PET-OMAD-S (machine-learned potential) predicts that wurtzite SiGe (+2.4% equibiaxial strain in (11-20)) has a lowest optical phonon at the zone centre (negative if imaginary) of 75.34 cm⁻¹.
PBEsol gives Zr4CN2 (space group I4/mmm) (+1% uniaxial strain along [110]) a lattice constant a of 4.584 Å, a lattice constant c of 9.274 Å, a density of 6.901 g/cm³, a mean distance to the nearest neighbour of 2.257 Å, a shortest distance from Zr to its first shell of neighbours of 2.208 Å and a longest distance from Zr to its first shell of neighbours of 2.318 Å.
r2SCAN gives Mg2CdIn2SiO8 (space group Cm) an electron effective mass of 0.30 electron masses.
LDA gives MnLi2Sn (space group Fm-3m) a lowest optical phonon at the zone centre (negative if imaginary) of 131.4 cm⁻¹.
r2SCAN gives Cr2PCl (space group P-4m2, #115) a largest spin moment on one atom of 3.853 μB.
GFN1-xTB (tight binding) gives a two-dimensional structure of WS2 (remark: without LO-TO splitting) a highest zone-center phonon of 450 cm⁻¹.
PBE+D3 gives wurtzite GaSb (space group P63mc, #186) (remark: doubtful: the pseudopotential, basis or grid may have caused an error; without LO-TO splitting) a highest zone-center phonon of 231 cm⁻¹. When GaSb (zinc blende, F-43m) is measured, the highest zone-centre phonon is 225.6 cm⁻¹ (Raman scattering).
PBEsol gives WC-type VN (space group P-6m2, #187) (under uniaxial strain of +3% in the [1-100] direction) a volume of 9 Å³ per atom. When unstrained VN (Fm-3m) is measured, the volume is 8.82 Å³/atom (293 K, diffraction).
PBE predicts that Co3Pd3Si2 (space group Pmmm, #47) has a magnetic moment of 0.4 μB per atom.
CHGNet 0.3.0+D3(BJ) (machine-learned potential) gives Sr2HfSnO6 (space group P4/m) (at 8 GPa) a volume of 13 Å³ per atom.
SevenNet-l3i5 (machine-learned potential) gives LaTaO4 (space group Cmmm) a volume of 15 Å³ per atom. In experiments on LaTaO4 (Cmc21), the volume is 13.70 Å³/atom (diffraction).
r2SCAN gives Ti5NbHf2Si8 (space group Pmm2, #25) (+1.2% equibiaxial strain in (010)) a density of states within about 0.4 eV of the Fermi level of 0.516 states/eV per atom, an energy relative to the unstrained cell of 2.171 meV/atom and a mean in-plane stress, positive in tension of 1.937 GPa.
LDA predicts that gamma-MoC (space group P-6m2, #187) (under uniaxial strain of +1% in the [0001] direction) has a density of states within about 0.2 eV of the Fermi level of 0.210 states/eV per atom, a mean Fermi velocity of 5.626 10⁵ m/s, an energy relative to the unstrained cell of 2.413 meV/atom and a uniaxial stress, positive in tension of 8.359 GPa.
PBE0 predicts that MnO2 (space group P42nm, #102) (under uniaxial strain of +0.5% in the [110] direction) has a calculated band gap of 3.0 eV. Experimentally, unstrained MnO2 (β) has a band gap of 0.26 eV (thermal gap from intrinsic conduction, intrinsic conductivity vs temperature).
GFN1-xTB (tight binding) predicts that GaN (space group P-6m2, #187) has an energy relative to the wurtzite structure of 587.3 meV/atom.
rigid-ion Morse (force field) predicts that cubic ZrBaO3 (space group Pm-3m, #221) has a longitudinal speed of sound in a polycrystal of 7.170 km/s, a transverse speed of sound in a polycrystal of 4.096 km/s and an elastic Debye temperature of 552.2 K. Experimentally, ZrBaO3 (Pm-3m) has a Debye temperature of 544 K (from elastic constants, ultrasonic pulse echo).
PBE predicts that NiCoSrBaO5 (space group Pmmm, #47) has a calculated band gap of 0.0 eV.
SevenNet-0 (machine-learned potential) predicts that MgZnTe2 (space group P-4m2) has a lowest optical phonon at the zone centre (negative if imaginary) of 54.34 cm⁻¹.
r2SCAN predicts that SrH2 (space group Fm-3m) has a formation energy of -0.6 eV per atom. As measured, SrH2 (α, PbCl2 type, Pnma) has a formation enthalpy of -177 kJ/mol (298 K).
r2SCAN predicts that HgCuNa (space group P-6m2, #187) has a volume of 21 Å³ per atom.
HSE06 predicts that Fe2YLaO6 (space group P4/mmm, #123) has a largest spin moment on one atom of 3.980 μB.
PET-OMAD-S+D3(BJ) (machine-learned potential) predicts that NbP (space group I41md, #109) (at 4 gigapascals) has a volume of 15 Å³ per atom.
GFN1-xTB (tight binding) predicts that GaAlP2 (space group R3m) (R3m order with 50% unlike pairs) has an energy relative to the R3m order with 25% unlike pairs of -16.80 meV/atom.
rev-vdW-DF2 predicts that SnGeSeTe (space group Pmc21, #26) (-1% equibiaxial strain in (100)) has a volume of 27 Å³ per atom.
r2SCAN predicts that Ge2Si5C5 (space group P3m1, #156) (at 1 gigapascals) has a volume of 12 Å³ per atom.
mBJ gives InAgRb2Cl6 double perovskite an electron effective mass of 0.41 electron masses.
GW (G0W0@PBE) predicts that AlInN2 (space group P3m1, #156) has a calculated band gap of 1.9 eV. Experimentally, Al0.5In0.5N (alloy, wurtzite, P63mc) has an optical gap of 2.56 eV (film, sputtered on sapphire, degenerate n-type 10^20-10^21 cm-3, Burstein-Moss shifted).
vdW-DF predicts that Cs2AgSbCl6 double perovskite (space group Fm-3m) has a volume of 33 Å³ per atom. In the lab, Cs2AgSbCl6 (Fm-3m) shows a volume of 30.32 Å³/atom (213 K, diffraction).
PET-OMat-S+D3(BJ) (machine-learned potential) predicts that tetragonal BaTiO3 (space group P4mm) (-0.8% biaxial strain in the (110) plane) has a volume of 13 Å³ per atom. In experiments on unstrained BaTiO3 (P4mm), the volume is 12.85 Å³/atom (diffraction).
PBE gives InCo4Ho7Ge12 (space group P4/m, #83) a volume of 19 Å³ per atom. Experimentally, it has a volume of 18.57 Å³/atom (293 K, diffraction).
rigid-ion Morse (force field) gives GeSn3O8 (space group Pmmm) a volume of 11 Å³ per atom.
SevenNet-l3i5 (machine-learned potential) gives FeScLa2O6 (space group P4/mmm, #123) a volume of 13 Å³ per atom.